NiAs-type SnCu, Ti_Sn center, site fraction 1/16 by BEEF-vdW → DOS within ~0.4 eV of E_F 0.469 states/eV per atom
tetragonal CaMg₂Ag₄ (I4/mmm) by DFT (PBEsol) → volume per atom 20 A^3/atom
tetragonal Co₆Pd (I4/mmm), (100)-oriented surface, t_film = 3.8 Å by r2SCAN meta-GGA → mean nearest-neighbour distance 2.310 Å, film thickness (nucleus to nucleus) 3.584 Å, smallest interatomic separation 2.163 Å
SrTcO3 (C2/m), (100) surface, 12.2 Å film by HSE06 hybrid DFT → calculated E_g^dir 1.620 eV
monoclinic Hf₅S₈Se₂ (C2/m) by HISS → calculated bandgap energy 2.1 eV [experiment: HfS1.6Se0.4 (alloy, P-3m1): band gap 1.73 eV (300 K, optical absorption edge)]
orthorhombic CrRu₃ (Pmmn), (001)-oriented surface, t_film = 13.8 Å by optB88-vdW → vacuum work function 4.6 eV
rhombohedral Ge₂SeTe (R3m) by r2SCAN meta-GGA → lattice parameter along the a axis 4.059 Å, cell parameter along the c axis 21.61 Å
orthorhombic SrCa₃Ge₂ (Pmc2₁) by PET-OMat-S+D3(BJ) (machine-learned potential) → formation energy from the elements -0.7 eV per atom